Computed values

According to GW (G₀W₀@r²SCAN), Mg₇H₁₂F₂ (space group P2₁/c) (start: r²SCAN) has a calculated band-gap energy of 7.19 eV.

At the an optimally tuned hybrid with spin-orbit coupling level, Be₃Ba₄SiO₆N₂ (space group C2/m) shows a calculated band-gap energy of 4.50 eV.

At the r2SCAN level, Pd₅Y₂Si₂ (space group P4/mmm) shows a calculated band-gap energy of 0.00 eV.

According to HSE06, Fe₂NaK₃O₈ (space group C2/c) has a calculated band-gap energy of 3.45 eV.

At the HSE06 level, Dy₂O₃ (space group R3̄m) (remark: 4f levels left out) shows a calculated band-gap energy of 4.91 eV. When Dy2O3 (Ia-3) is measured, the band gap is 4.9 eV.

At the DD-RSH-CAM with spin-orbit coupling level, Rb2Ge2S5 (space group C2/c) shows a calculated band-gap energy of 4.78 eV.

At the r2SCAN level, CaBaCs₂H₆ (space group Fm3̄m) shows a calculated band-gap energy of 3.04 eV.

According to DD-RSH-CAM with spin-orbit coupling, PdPS (space group Pbcn) has a calculated band-gap energy of 1.88 eV. In experiments on PdPS (Pbcn), the band gap is 1.4 eV (single crystal, 300 to 450 K, thermal gap, twice the activation energy, resistivity vs temperature).

According to r2SCAN, HgMg₂As₂ (space group Ibca) has a calculated band-gap energy of 0.33 eV.

According to r2SCAN, Ag₂S (space group P2₁2₁2₁) has a calculated band-gap energy of 0.00 eV. In experiments on Ag2S (P21/c), the band gap is 0.9 eV (300 K).

At the r²SCAN+rVV10 level, SiOSe₃ (space group P3₁) shows a calculated band-gap energy of 2.01 eV.

According to HSE06, Pd₂Y₂O₅ (space group P4₂/m) has a calculated band-gap energy of 2.99 eV.

At the G0W0 with spin-orbit coupling level, zircon-type ScAsO₄ shows a calculated band-gap energy of 6.88 eV.

At the PBEsol level, Tc₃Si (space group C2/m) shows a calculated band-gap energy of 0.00 eV.

At the HSE06 level, Ti₂Sc₂Ba₄O₁₁ (space group P4/mmm) shows a calculated band-gap energy of 2.45 eV.

According to DD-r²SCANH, CaB5O7F3 (space group Cmc21) has a calculated band-gap energy of 11.48 eV.

At the HSE06 level, 6H-MnSrO₃ shows a calculated band-gap energy of 3.10 eV. Measurements on MnSrO3 (4H hexagonal perovskite, P63/mmc) find a band gap of 2.5 eV (film, UV-Vis transmission).

According to HSE06, NaB₉As₂P₈ (space group C222) has a calculated band-gap energy of 1.09 eV.

According to r2SCAN, Pt₇Rh₉Ta₄ (space group P4/mmm) has a calculated band-gap energy of 0.00 eV.

According to r²SCAN+U, Mn₈Ca₇Si₁₇O₄₈ (space group P1) has a calculated band-gap energy of 3.45 eV.

According to HSE06, Al₂₄SnGe₄TcO₄₈ (space group C2) has a calculated band-gap energy of 3.19 eV.

At the r2SCAN level, FeSi₁₅H₁₄ (space group P1) shows a calculated band-gap energy of 1.58 eV.

According to HSE06, In₃Sc₃Se₄S₂ (space group Cmcm) has a calculated band-gap energy of 0.97 eV.

At the HSE06 level, Li3LaSb2 (space group P-3m1) shows a calculated band-gap energy of 0.44 eV.